revPBE+D3 gives GdAlO3 perovskite in Pnma an isotropic shear modulus of 116 GPa, an isotropic Young's modulus of 288 GPa, an isotropic Poisson's ratio of 0.247, an elastic constant C11 of 288 GPa, an elastic constant C12 of 115 GPa and an elastic constant C13 of 116 GPa. Experiment gives GdAlO3 (Pnma) a shear modulus of 120 GPa (perovskite, isotropic aggregate value).
GGA-PBE gives alpha-Al2O3 in R-3c an isotropic shear modulus of 145 GPa, an isotropic Young's modulus of 360 GPa, an isotropic Poisson's ratio of 0.239, an elastic constant C11 of 448 GPa, an elastic constant C12 of 149 GPa and an elastic constant C13 of 107 GPa. As measured, Al2O3 (R-3c) has a shear modulus of 163 GPa (ceramic, pore-free), a Young's modulus of 379 GPa (sapphire, single crystal), a Poisson's ratio of 0.23, a C11 of 495 GPa (sapphire, 293 K), a C12 of 160 GPa (sapphire, 293 K) and a C13 of 116 GPa (corundum, 298 K).
GGA-PBE gives Pt in Fm-3m an isotropic shear modulus of 51.4 GPa, an isotropic Young's modulus of 144 GPa, an isotropic Poisson's ratio of 0.403, an elastic constant C11 of 306 GPa, an elastic constant C12 of 220 GPa and an elastic constant C13 of 220 GPa. In experiments on Pt (Fm-3m), the shear modulus is 64.1 GPa, the Young's modulus is 173 GPa (fcc, 293 K), the Poisson's ratio is 0.38 (293 K), the C11 is 346.7 GPa (cubic, single crystal) and the C12 is 250.7 GPa (cubic, single crystal).
PBE+D3 predicts that hcp Ho has an isotropic shear modulus of 28.4 GPa, an isotropic Young's modulus of 69.9 GPa, an isotropic Poisson's ratio of 0.231, an elastic constant C11 of 77.6 GPa, an elastic constant C12 of 21.3 GPa and an elastic constant C13 of 25.7 GPa. Experimentally, it has a shear modulus of 26.3 GPa (CRC handbook value), a Young's modulus of 65.2 GPa (single crystal, Hill average of measured single-crystal constants), a Poisson's ratio of 0.231 (hcp), a C11 of 76.5 GPa (single crystal), a C12 of 26.1 GPa (hcp, 300 K) and a C13 of 21 GPa (single crystal).
GGA-PBEsol predicts that nickelphosphide (Ni3P) has an isotropic shear modulus of 64.7 GPa, an isotropic Young's modulus of 178 GPa, an isotropic Poisson's ratio of 0.371, an elastic constant C11 of 297 GPa, an elastic constant C12 of 203 GPa and an elastic constant C13 of 189 GPa.
r²SCAN+D4 predicts that rutile MnF2 has an isotropic shear modulus of 28.1 GPa, an isotropic Young's modulus of 77.0 GPa, an isotropic Poisson's ratio of 0.370, an elastic constant C11 of 109 GPa, an elastic constant C12 of 92.7 GPa and an elastic constant C13 of 81.5 GPa. In the lab, it shows a shear modulus of 31.65 GPa (rutile, 300 K, Hill average of single-crystal constants, pulse ultrasonic), a Poisson's ratio of 0.343 (rutile, 298 K, Hill average from single-crystal elastic constants, resonance), a C11 of 102.4 GPa (rutile, single crystal, 300 K, ultrasonic velocity), a C12 of 79.7 GPa (295 K, average of earlier room-temperature measurements) and a C13 of 70.9 GPa (295 K, average of earlier room-temperature measurements).
r²SCAN gives pyrite FeS2 in Pa-3 an isotropic shear modulus of 145 GPa, an isotropic Young's modulus of 332 GPa, an isotropic Poisson's ratio of 0.145, an elastic constant C11 of 407 GPa, an elastic constant C12 of 29.8 GPa and an elastic constant C13 of 29.8 GPa. Measurements on FeS2 (Pa-3) find a shear modulus of 125.7 GPa (pyrite, 298 K, isotropic average), a Young's modulus of 299.9 GPa (pyrite), a Poisson's ratio of 0.16 (295 K, Voigt-Reuss-Hill average of measured elastic constants), a C11 of 381.8 GPa (single crystal, 300 K) and a C12 of 32 GPa (single crystal, x-ray thermal diffuse scattering).
AM05 gives CeS in Fm-3m an isotropic shear modulus of 55.3 GPa, an isotropic Young's modulus of 139 GPa, an isotropic Poisson's ratio of 0.260, an elastic constant C11 of 264 GPa, an elastic constant C12 of 13.1 GPa and an elastic constant C13 of 13.1 GPa.
rVV10 predicts that alpha-Ca has an isotropic shear modulus of 7.45 GPa, an isotropic Young's modulus of 19.7 GPa, an isotropic Poisson's ratio of 0.319, an elastic constant C11 of 23.2 GPa, an elastic constant C12 of 15.5 GPa and an elastic constant C13 of 15.5 GPa. In the lab, it shows a shear modulus of 7.4 GPa (fcc), a Young's modulus of 21 GPa (fcc), a Poisson's ratio of 0.305, a C11 of 22.8 GPa (single crystal) and a C12 of 18 GPa.
optB86b-vdW gives cubic perovskite KMnF3 in Pm-3m an isotropic shear modulus of 28.9 GPa, an isotropic Young's modulus of 75.5 GPa, an isotropic Poisson's ratio of 0.306, an elastic constant C11 of 114 GPa, an elastic constant C12 of 40.4 GPa and an elastic constant C13 of 40.4 GPa. When KMnF3 (Pm-3m) is measured, the shear modulus is 30.96 GPa (cubic perovskite, 298 K, Hill average of single-crystal elastic constants, ultrasonic pulse), the Poisson's ratio is 0.294 (cubic perovskite, 298 K, Hill average of single-crystal elastic constants, ultrasonic pulse), the C11 is 115.3 GPa (perovskite, 293 K, sound velocity) and the C12 is 39.7 GPa (perovskite, 293 K, sound velocity).
BLYP predicts that Ta4AlC3 in P63/mmc has an isotropic shear modulus of 136 GPa, an isotropic Young's modulus of 338 GPa, an isotropic Poisson's ratio of 0.239, an elastic constant C11 of 403 GPa, an elastic constant C12 of 136 GPa and an elastic constant C13 of 132 GPa. In experiments on it, the shear modulus is 132 GPa (β, 413 MAX phase), the Young's modulus is 324 GPa (β, 413 MAX phase) and the Poisson's ratio is 0.23 (β).
LAK gives zinc-blende CdS in F-43m an isotropic shear modulus of 18.6 GPa, an isotropic Young's modulus of 50.4 GPa, an isotropic Poisson's ratio of 0.356, an elastic constant C11 of 72.1 GPa, an elastic constant C12 of 51.3 GPa and an elastic constant C13 of 51.3 GPa. Measurements on CdS (P63mc) find a Young's modulus of 42 GPa and a Poisson's ratio of 0.364 (isotropic average of measured elastic constants). Measurements on CdS (hexagonal, P63mc) find a shear modulus of 15 GPa (293 K, polycrystal average from single-crystal data).
r²SCAN+D4 predicts that V in Im-3m has an isotropic shear modulus of 29.6 GPa, an isotropic Young's modulus of 84.5 GPa, an isotropic Poisson's ratio of 0.428, an elastic constant C11 of 284 GPa, an elastic constant C12 of 153 GPa and an elastic constant C13 of 153 GPa. Measurements on it find a shear modulus of 48.1 GPa (ultrasonic), a Young's modulus of 127.6 GPa (isotropic), a Poisson's ratio of 0.37 (bcc, 298 K), a C11 of 231.32 GPa (cubic, single crystal, 100 K) and a C12 of 119 GPa (bcc).
RPBE predicts that ZrSiS in P4/nmm has an isotropic shear modulus of 81.8 GPa, an isotropic Young's modulus of 199 GPa, an isotropic Poisson's ratio of 0.215, an elastic constant C11 of 244 GPa, an elastic constant C12 of 65.7 GPa and an elastic constant C13 of 72.7 GPa.
PBE0 predicts that sodalite-type Ca4Al6WO16 in I-43m has an isotropic shear modulus of 37.5 GPa, an isotropic Young's modulus of 98.6 GPa, an isotropic Poisson's ratio of 0.315, an elastic constant C11 of 116 GPa, an elastic constant C12 of 75.4 GPa and an elastic constant C13 of 75.4 GPa.
PBE+D3 gives ErVO4 in I41/amd an isotropic shear modulus of 53.1 GPa, an isotropic Young's modulus of 142 GPa, an isotropic Poisson's ratio of 0.333, an elastic constant C11 of 259 GPa, an elastic constant C12 of 52.3 GPa and an elastic constant C13 of 88.1 GPa. Experimentally, it has a C11 of 256.6 GPa (Brillouin scattering), a C12 of 53 GPa (Brillouin scattering) and a C13 of 79 GPa (Brillouin scattering).
LDA predicts that Mo in Im-3m has an isotropic shear modulus of 129 GPa, an isotropic Young's modulus of 338 GPa, an isotropic Poisson's ratio of 0.309, an elastic constant C11 of 518 GPa, an elastic constant C12 of 183 GPa and an elastic constant C13 of 183 GPa. As measured, it has a shear modulus of 125 GPa (bcc, polycrystal), a Young's modulus of 324 GPa (bcc, 298 K), a Poisson's ratio of 0.307, a C11 of 465 GPa (body-centered cubic, quoted earlier experiment) and a C12 of 176 GPa (bcc).
HSE06+D3 predicts that AlB2-type ScB2 has an isotropic shear modulus of 230 GPa, an isotropic Young's modulus of 508 GPa, an isotropic Poisson's ratio of 0.103, an elastic constant C11 of 567 GPa, an elastic constant C12 of 46.1 GPa and an elastic constant C13 of 67.2 GPa. Experimentally, it has a Young's modulus of 480 GPa (experiment quoted from Levchenko et al.).
BEEF-vdW gives rhombohedral Sb an isotropic shear modulus of 15.8 GPa, an isotropic Young's modulus of 39.0 GPa, an isotropic Poisson's ratio of 0.233, an elastic constant C11 of 72.8 GPa, an elastic constant C12 of 21.8 GPa and an elastic constant C13 of 16.5 GPa. Experiment gives Sb (R-3m) a shear modulus of 19.6 GPa (291 K), a Young's modulus of 77.9 GPa (as-cast), a Poisson's ratio of 0.25 (α-As type), a C11 of 101.3 GPa (single crystal, 295 K), a C12 of 32.2 GPa (α-As type) and a C13 of 29.2 GPa (single crystal, 295 K).
LDA predicts that B4 Re1 in P63/mmc has an isotropic shear modulus of 242 GPa, an isotropic Young's modulus of 586 GPa, an isotropic Poisson's ratio of 0.209, an elastic constant C11 of 612 GPa, an elastic constant C12 of 141 GPa and an elastic constant C13 of 133 GPa.
BLYP gives α-Ti in P63/mmc an isotropic shear modulus of 42.3 GPa, an isotropic Young's modulus of 112 GPa, an isotropic Poisson's ratio of 0.323, an elastic constant C11 of 164 GPa, an elastic constant C12 of 74.5 GPa and an elastic constant C13 of 75.5 GPa. Experimentally, Ti (P63/mmc) has a shear modulus of 44 GPa (α (hcp), 293 K), a Young's modulus of 110 GPa (approximate), a Poisson's ratio of 0.33 (hcp), a C11 of 162 GPa (hexagonal, single crystal, 298 K), a C12 of 90 GPa (single crystal) and a C13 of 69 GPa (hcp alpha, single crystal, ultrasonic).
rev-vdW-DF2 predicts that Cs2AgBiBr6 in Fm-3m has an isotropic shear modulus of 9.69 GPa, an isotropic Young's modulus of 25.8 GPa, an isotropic Poisson's ratio of 0.332, an elastic constant C11 of 44.3 GPa, an elastic constant C12 of 16.2 GPa and an elastic constant C13 of 16.2 GPa. In the lab, it shows a Young's modulus of 22.6 GPa, a C11 of 44.5 GPa (by inelastic x-ray scattering, on a single crystal) and a C12 of 17.63 GPa (single crystal, inelastic X-ray scattering).
AM05 predicts that Ta2AlC MAX phase in P63/mmc has an isotropic shear modulus of 133 GPa, an isotropic Young's modulus of 328 GPa, an isotropic Poisson's ratio of 0.236, an elastic constant C11 of 364 GPa, an elastic constant C12 of 123 GPa and an elastic constant C13 of 136 GPa. In experiments on Ta2AlC (P63/mmc), the shear modulus is 121 GPa (211 MAX phase), the Young's modulus is 292 GPa (211 MAX phase) and the Poisson's ratio is 0.2 (211 MAX phase).
r²SCANh predicts that CsCl-type MgAg has an isotropic shear modulus of 29.1 GPa, an isotropic Young's modulus of 76.6 GPa, an isotropic Poisson's ratio of 0.318, an elastic constant C11 of 85.6 GPa, an elastic constant C12 of 62.7 GPa and an elastic constant C13 of 62.7 GPa. Experiment gives it a C11 of 84 GPa (B2, single crystal, 298 K) and a C12 of 56 GPa (B2, single crystal, 298 K).